First-principles data

compound, symmetry, case, measured, method, remark, computed Eg [eV]
Sr2TiBiO6, R-3, -, -, N12-SX, -, 0.0
C6H4ClNO2, P1, at a pressure of 2 GPa, -, HSE06+D3(BJ), -, 4.1
Cs4Na2SbP, P-6m2, -, -, r2SCAN0, -, 1.8
TiSn3S7Te, P3m1, "under uniaxial strain of +2.4% in the [11-20] direction, other dimensions fixed", -, rev-vdW-DF2, -, 0.0
BeSrCaFeO6, F-43m, -, -, OFR2, -, 0.0
La4Y3AlO12, P-1, (100) in-plane biaxial strain of +2.4%, -, HSE06, -, 5.7
In2Sc3GaN6, Pm, -, -, HSE06, -, 2.3
PdS2Br6, P-1, at the lattice parameters of PdSe2Br6, -, HSEsol, -, 2.4
Ti6NiAl, Pm-3, (001) in-plane biaxial strain of +1%, -, LDA, -, 0.0
Ni2Ge, P63/mmc, -, -, rMS-RPBEl, -, 0.0
β-MgMoO4, -, (001) in-plane biaxial strain of -1.5%, "unstrained MgMoO4 (C2/m): band gap = 4.97 eV (single crystal, optical absorption edge)", r2SCAN, -, 4.0
ScAsS, P4/nmm, -, -, HSE12, -, 0.0
FeGa2S4, P-3m1, FM ordering, -, LDA, -, 0.0
Cd4STe3, P3m1, -, -, GAM, -, 0.3
Rb2Cu2TiS4, P42/mcm, -, band gap = 2.19 eV (optical absorption), PBEsol, -, 1.6
Au2SnBi, P3m1, -, -, HSE06, -, 0.0
AlPGeS, P3m1, -, -, HSE06+D3, -, 1.7
Sn2MgO3, Pmn21, (001) in-plane biaxial strain of +2%, -, BLYP, -, 1.6
Rb2N2F, C2/m, shear strain of +1.2% between the [001] and [010] directions, -, r2SCAN, -, 0.0
Mn2AlInN, P4/mmm, at the lattice parameters of Mn2FeInN, -, PBEsol+DMFT, -, 0.0
Fe7Pt2Ni5, P4/mmm, -, -, r2SCAN, -, 0.0
MnCoFe2, P4/mmm, [001] axis strained uniaxially by +1.5%, -, WC, -, 0.0
HfTiGe2O8, Imm2, (001) in-plane biaxial strain of +1.5%, -, BEEF-vdW, -, 1.5
In4Ga2Sb3As3, P-4m2, -, -, HSE06, -, 0.2
Ti3Co5Al2, P4/mmm, +1.2% biaxial strain in the (001) plane, -, PBEsol, -, 0.0
SiMnSe4, C2/m, (100) in-plane biaxial strain of -0.5%, -, PBEsol+DMFT, -, 0.0
Y3Hg4Al2, C2/m, at the lattice parameters of Y3Zn4Al2, -, r2SCAN+SOC, -, 0.0
RaNiCl6, R-3m, at the lattice parameters of RaPdCl6, -, HSE06, -, 1.5
alpha-N, Pa-3, -, "N2 (Pa-3): optical gap = 8.5 eV (film, 6 K, VUV absorption)", HSE12, doubtful: the result may owe much to the strain of another method's geometry, 10.2
Hf2MnCo3, R-3m, (0001) in-plane biaxial strain of -1.5%, -, r2SCAN, -, 0.0
Ga3AlAs3Sb, R3m, (0001) in-plane biaxial strain of +2.4%, -, LDA, -, 0.0
BiSb3Te6, C2/c, -, "BiSb3Te6 (alloy, R-3m): band gap = 0.17 eV (FTIR absorption edge)", HSE06, -, 0.0